Simulation summary

formula, space group, case, theory, calculated minimum direct band gap [eV], lab value
tetragonal HfO2(100) surface, -, 3.6 Å film, revPBE, 4.064, bulk HfO2 (phase not stated): smallest direct gap 5.9 eV
ilmenite-type LiNbO3(11-20) surface, -, 5.2 Å film, HSE06@PBE, 5.717, "bulk LiNbO3 (R3c): smallest direct gap 4.0 eV (single crystal, 298 K, direct transition)"
AgInS2, Pna21, "(110) surface, 10.6 Å film", HSE06@PBE, 1.821, "bulk AgInS2 (Pna21): band gap 1.98 eV (300 K, polarized electroreflectance)"
rock-salt YN, Fm-3m, "(001) surface, 14.6 Å film", HSE06@PBE, 1.327, "bulk YN (Fm-3m): smallest direct gap 1.45 eV (powder, optical absorption edge)"
orthorhombic ordered Ge0.25Si0.75(110) surface, #51, "6.9 Å film, hydrogen-capped", SCAN, 2.181, -
M'-YTaO4, P2/c, "(010) surface, 5.5 Å film", DFT-PBE, 4.682, bulk YTaO4 (C2/c): band gap 5.0 eV (transmittance)
CaTlScN2, R3m, "(11-20) surface, 6.8 Å film", rev-vdW-DF2, 1.272, -
orthorhombic HfSnO4(010) surface, #65, 6.9 Å film, DFT-HSE06, 4.226, -